Computed values

## Co2CrGe in P63/mmc
r²SCAN results
bulk modulus: 146 GPa

## Fe₂AlB₂ in Pbam
r²SCAN results
bulk modulus: 246 GPa
lab value: Fe2AlB2 (Cmmm): bulk modulus 162.4 GPa (298 K, mechanical resonance)

## Li₂BaFeAlAs₂P in Pmmn
r²SCAN results
bulk modulus: 55 GPa

## AgCo(SeO₃)₂ in R3
r2SCAN+U results
bulk modulus: 39 GPa

## Co₃H₂ in P3̄1c
r²SCAN results
bulk modulus: 222 GPa

## In3Te4Br in Cc
r2SCAN+rVV10 results
bulk modulus: 20 GPa

## NiAs-type MnSb in P63/mmc
r²SCAN results
bulk modulus: 55 GPa

## Y₂Cu₂O₅ in P2₁/m
r2SCAN+U results
bulk modulus: 127 GPa

## SrCo2Rh3 in P6/mmm
r²SCAN results
bulk modulus: 136 GPa

## Co3Si in Cmcm
r²SCAN results
bulk modulus: 227 GPa

## BaCuO₂ in Cmcm
r2SCAN+U results
bulk modulus: 78 GPa
lab value: BaCuO2 (Im-3m): bulk modulus 114 GPa

## AgNbO₃ in C2/c
r²SCAN results
bulk modulus: 39 GPa